DFT results

La3Ni2Si2B12 (No. 139) by DFT-r2SCAN => shear elastic modulus 107.6 GPa, E 265 GPa
TmPt3B (No. 107) by DFT-PBE => shear elastic modulus 48.4 GPa, E 133 GPa
EuGaSn (No. 194) by DFT-r2SCAN => shear elastic modulus 33 GPa, E 80 GPa
V2Al (No. 139) by DFT-r2SCAN => shear elastic modulus 89 GPa, E 216 GPa
EuNi2Ru2B4 (No. 77) by DFT-PBE => shear elastic modulus 102 GPa, E 260 GPa
SrHg (Fd-3m) by DFT-r2SCAN => shear elastic modulus 14 GPa, E 36 GPa
Li4SeO5 (No. 15) by DFT-r2SCAN => shear elastic modulus 43 GPa, E 109 GPa
ZrCoGeH (No. 129) by DFT-r2SCAN => shear elastic modulus 101 GPa, E 250 GPa
thallium(I) telluride (No. 166) by r2SCAN+rVV10 => shear elastic modulus 7 GPa, E 18 GPa
MgGa2 (No. 194) by DFT-PBE => shear elastic modulus 9 GPa, E 25 GPa
NiAs-type molybdenum mononitride by DFT-r2SCAN => shear elastic modulus 236.3 GPa, E 585 GPa; vs measured: MoN (P63mc): shear modulus 190 GPa (ultrasonic sound velocities)
Ni6SbTe2 (No. 107) by DFT-r2SCAN => shear elastic modulus 47 GPa, E 124 GPa